Simulation summary

Calculations on Th2Cu2Sn (space group P4/mbm) with r2SCAN+rVV10, from the optical spectrum yield a plasma frequency of the Drude term of 3.74 eV. With Boltzmann equation in PBEsol, we obtain for Ca4Bi2O9 (space group P-3c1) (temperature: 300, grain: 20) a mean κL at room temperature (BTE, PBEsol) of 5.43 W/m·K, a lowest directional κL at room temperature from the PBEsol phonon Boltzmann transport equation of 4.90 W/m·K, a lattice thermal conductivity anisotropy κ_max/κ_min at room temperature (PBEsol, BTE) of 1.16, a PBEsol-BTE average phonon linewidth normalized by frequency at room temperature of 1.93 %, a fraction of lattice thermal conductivity due to wave-like tunneling at room temperature from the Boltzmann transport equation with PBEsol of 7.29 % and a directionally averaged κL at room temperature for 20 nm grains from the PBEsol phonon BTE of 1.91 W/m·K. Calculations on CrRu3 (space group P6_3/mmc) with PBEsol yield a net magnetization of 0.00 μ_B/atom. Calculations on the (11-20) surface plane of α-hafnium metal with r2SCAN yield a surface energy per unit area of 1.99 J m⁻². Experiment gives CaMgSiO4 (Pnma) a thermal conductivity of 3.31 W/(m K) (polycrystal, 98.3% dense, 308 K, steady state on a machined disk). With Boltzmann equation in r2SCAN, we obtain for monticellite (CaMgSiO4) (space group Pnma) a fraction of the phonon thermal conductivity carried by interband tunneling at room temperature (r2SCAN BTE) of 6.24 %, a κL anisotropy (max/min) at room temperature from the r²SCAN phonon BTE of 1.52, a lattice thermal conductivity along the least conductive direction at room temperature (BTE, r2SCAN) of 5.08 W/m·K, a r2SCAN BTE mode-averaged phonon linewidth normalized by frequency at room temperature of 1.54 % and a mean phonon thermal conductivity at room temperature calculated with the r2SCAN functional of 6.81 W/m·K. Calculations on CuZn2AlS4 (space group I-42m) with r2SCAN's bands fitted to HSE06's (with spin-orbit coupling) yield an Eg of the adopted band structure in HSE06 with spin-orbit interaction of 3.08 eV. Calculations on the (010) surface of Sc2SiTe (space group Cmcm) with r2SCAN yield a WF of 3.81 eV. Calculations on LuGaO3 (space group P63cm) with r2SCAN+rVV10 yield a dh of 0.2 pC/N, a minimum principal strain per unit electric field along the polar axis of -0.1 pC/N, a maximum shear-mode piezoelectric charge coefficient of 0.6 pC/N and a highest piezoelectric coupling k² for thickness-shear vibration of 0.0 %.